{"compound": "(110) tetragonal PtCuBe₂ surface", "space_group": "P4/mmm, tetragonal", "method": "DFT-r2SCAN", "electron work function [eV]": 4.24}
{"compound": "hexagonal KSr₅Mn₆O₁₈", "space_group": "P6₃/mcm, hexagonal", "method": "DFT-r2SCAN", "net magnetization [μB per atom]": 0.00}
{"compound": "(001) orthorhombic Nb₃Ir₅ surface", "space_group": "Fmm2, orthorhombic", "method": "the study of adsorption in the RPA (on RPBE's orbitals and structures)", "RPA energy of atop CO relative to its most stable non-atop site [eV]": -0.17}
{"compound": "LaCuSb2", "space_group": "P4/nmm", "system": "(112) surface", "method": "DFT-PBEsol", "γ_surf [J/m^2]": 0.91}
{"compound": "orthorhombic Ti₂IrO₆", "space_group": "Pmma, orthorhombic", "method": "DFT-r2SCAN", "remark": "the magnetic order is undecided", "net magnetization [μB per atom]": 0.04}
{"compound": "CsTi4W6In4", "space_group": "P4/mmm", "method": "DFT-PBEsol", "atomic volume [Å^3/atom]": 21.8}
{"compound": "chalcopyrite zinc germanium phosphide", "method": "DFT-HSE06", "computed band gap [eV]": 1.89, "observed": "band gap = 2.0 eV (single crystal, absorption edge and electroreflectance)"}
{"compound": "orthorhombic HgZn₂Te₃", "space_group": "Imm2, orthorhombic", "method": "r2SCAN+rVV10", "net magnetization [μB per atom]": 0.00}
{"compound": "tetragonal ScSnSbO₆", "space_group": "P4₂nm, tetragonal", "method": "DFT-r2SCAN", "hydrogenic donor binding energy [meV]": 37.3, "donor Bohr radius [Å]": 15.1, "static relative permittivity ε_r screening a point charge": 12.7}
{"compound": "orthorhombic Fe₂CoGe", "space_group": "Cmcm, orthorhombic", "method": "DFT-r2SCAN", "remark": "57% if the elements aren't told apart", "largest {hkl} Wulff area fraction [%]": 38}
{"compound": "tetragonal SrCe(AsO₄)₂", "space_group": "I-4m2, tetragonal", "method": "DFT-HSE06", "computed band gap [eV]": 3.02}
{"compound": "(10-11) rhombohedral Sr₂Pt₆Si surface", "space_group": "R-3m, rhombohedral", "method": "DFT-r2SCAN", "γ_surf [J/m^2]": 1.02}